Simulation summary

- monoclinic BaSbO3 [C2/m, #12]: HSE06 volume 15 Å³/atom
- orthorhombic Ni2PtCo3W2 [Pmm2, #25]: r2SCAN volume 12 Å³/atom
- B2 RuV [Pm-3m, #221]: rSCAN volume 13 Å³/atom; vs experimental value: volume 13.50 Å³/atom (diffraction)
- C28H30O2S2 [P-1], at 2 GPa: rVV10 (remark: doubtful: the cell isn't fully relaxed) volume 8 Å³/atom; vs experimental value: C28H30O2S2 (P-1) at ambient pressure: volume 9.95 Å³/atom (293 K, diffraction)